DFT results

[PBE] MnCoPtNi (Pmmm): volume per atom = 12.7 Å³ per atom
[PBE0@PBE] Al3Se2S, sheet: E_vac − E_VBM = 6.72 eV
[r2SCAN] ordered Ta0.2Nb0.8N (Amm2), under biaxial strain of +1.6% in the (001) plane: a = 2.925 Å, b = 2.998 Å, cell parameter along the c axis = 25.32 Å, D_calc = 9.310 g cm⁻³, mean NN distance = 2.235 Å, shortest center-to-vertex distance in the N coordination polyhedron = 2.215 Å
[PW91] calcium carbodiimide (R-3m), [0001]–[1-100] shear strain: +4.5%: computed minimum direct energy gap = 4.318 eV
[PBE] FeAl (Pm-3m), -1.2% biaxial strain in the (001) plane: volume per atom = 11.7 Å³ per atom; vs measured: unstrained FeAl (Pm-3m): volume 12.32 Å³/atom (diffraction)
[SCAN] Ta2W2CN3 (Imm2), -1.2% uniaxial deformation along [100]: density of states N(E) averaged over approximately EF ± 0.2 eV = 0.252 states/eV per atom
[MACE-MPA-0 (machine-learned potential)] Pb3Hg2Te5 (C2/m), +2.4% biaxial (100) strain at constant perpendicular cell length: strain energy = 9.412 meV atom⁻¹, mean in-plane stress (negative in compression) = 1.775 GPa
[PBE] Sc2Ge2Se5, free-standing 2D crystal, strained +1% along both in-plane axes: electron effective mass = 0.17 m_e